1. tetragonal K2SrCl4 [I-42d, no. 122]: r²SCAN calculated VBM–CBM gap 6.0 eV
2. hexagonal CuMo2N3 [P-6m2, no. 187], (10-10)-oriented surface: r2SCAN+rVV10 surface energy γ 2.6 J/m^2
3. monoclinic SbO(PO4) [C2/c, no. 15], (110)-oriented surface: r2SCAN+rVV10 IE (semilocal DFT) 11.20 eV, semilocal electron affinity χ = E_vac − E_C 7.43 eV
4. orthorhombic GeSe: rev-vdW-DF2 V/N 24 Å³ per atom; vs observed: volume = 22.91 Å³/atom (diffraction)
5. tetragonal AgBiW2O8 [I-4, no. 82], substitutional niobium on the tungsten site (NbW): r²SCAN room-temperature linewidth of the acceptor emission band 0.55 eV, defect Huang-Rhys factor S 14.5
6. Be3HCO3(OH) [Pm]: r²SCAN net magnetic moment μ 0.0 Bohr magnetons per atom
7. rhombohedral HfSnO3 [R-3, no. 148]: r²SCAN clamped-ion permittivity ε_∞ computed with the r2SCAN functional 4.50
8. monoclinic V2WO8 [Cm, no. 8]: r²SCAN electron self-trapping energy 0.15 eV, depth of the electron polaron state below the conduction band minimum 0.70 eV
9. rhombohedral SrSnN2 [R-3m, no. 166]: r²SCAN ρ_calc 6.74 g/cm³, formation energy ΔE_cp relative to the most competing phases 81 meV per atom, energy of cohesion 4.07 eV atom⁻¹
10. hexagonal Ta2CS [P6_3/mmc, no. 194], (0001)-oriented surface, same orientation, cut at a different position: r2SCAN+rVV10 surface energy γ 1.2 J/m^2
11. Cu4AuSc5O10 [P-1]: HSE ρ_calc 5.35 g/cm³, formation energy ΔE_cp relative to the most competing phases 36 meV per atom
12. hexagonal RbBaBiF6 [P-6, no. 174]: r²SCAN ρ_calc 6.14 g/cm³, formation energy ΔE_cp relative to the most competing phases 19 meV per atom, energy of cohesion 4.38 eV atom⁻¹
13. CaAl4 [I4/mmm], (101) surface: GGA-PBE (remark: perhaps lowered by a distortion) surface energy γ 0.8 J/m^2
14. SrGaAsO [P63mc]: r²SCAN ρ_calc 4.97 g/cm³, formation energy ΔE_cp relative to the most competing phases -87 meV per atom, energy of cohesion 4.39 eV atom⁻¹
15. Cs2CaCl4 [I4/mmm]: TASK calculated E_g^dir − E_g (TASK) 0.10 eV
16. marcasite-type OsP2 [Pnnm, no. 58]: r²SCAN formation enthalpy -0.6 eV atom⁻¹; vs observed: formation enthalpy = -33 kcal/mol, or -0.477 eV/atom (298 K)